Computed values

| Formula | Space group | Case | Functional | Remark | Result | measured |
|---|---|---|---|---|---|---|
| MoAg | Cmmm | uniaxial [001] strain of -1% | PBE | - | volume 16 Å3/atom | - |
| ordered Sn0.75Si0.25 | R3m | - | PBE | - | density of states within about 0.2 eV of the Fermi energy 0.086 states/eV per atom | - |
| ordered W0.5Mo0.5S2 | P-6m2 | - | GW (G0W0@PBE) | - | calculated energy gap 1.2 eV | W0.5Mo0.5S2 (alloy, P63/mmc): band gap 1.4 eV (photoluminescence at ambient conditions) |
| MnC2N2S2 | - | sheet | LDA | doubtful | density of states within about 0.2 eV of the Fermi energy 0.190 states/eV per atom; spin polarization near the Fermi level -97.79 % | - |
| Co2PtNi | Cmmm | - | PBE | - | density of states within about 0.2 eV of the Fermi energy 1.058 states/eV per atom; average v_F 3.296 10⁵ m/s; spin polarization near the Fermi level -67.79 %; largest local spin magnetic moment μ_spin 1.731 μB | - |
| 4H-ZnS | - | ε_biax = -2.25% in the (0001) plane | WC | - | calculated smallest direct gap 2.086 eV | unstrained ZnS (4H, P63mc): band gap 3.85 eV |
| Hf2TiO6 | P-3m1 | at p = 10 GPa | r2SCAN | - | volume 10 Å3/atom | - |
| AgFeAsCl | R3m | at the lattice parameters of AgNiAsCl | PBEsol | - | calculated energy gap 0.0 eV | - |
| Te2MoO9 | P-3m1 | - | PBE | - | length of lattice vector a 5.391 Å; cell length c 6.598 Å; crystallographic density D_x 4.951 g/cm^3; mean nearest-neighbor separation 1.901 Å | - |
| BaSrHf2O6 | P4/mmm | at 4.5 GPa | r2SCAN | - | m_e* 0.47 mₑ | - |
| MgZnSn2O6 | Pm | +1% uniaxial strain along [010] | PBEsol | doubtful | hole conductivity effective mass (directional harmonic mean) 0.710 mₑ | - |
| BaSnF4 | R-3m | at the lattice parameters of SrSnF4 | PBEsol | - | mean nearest-neighbor separation 2.444 Å; average distance from the Ba site to its 8 nearest neighbors 2.553 Å | - |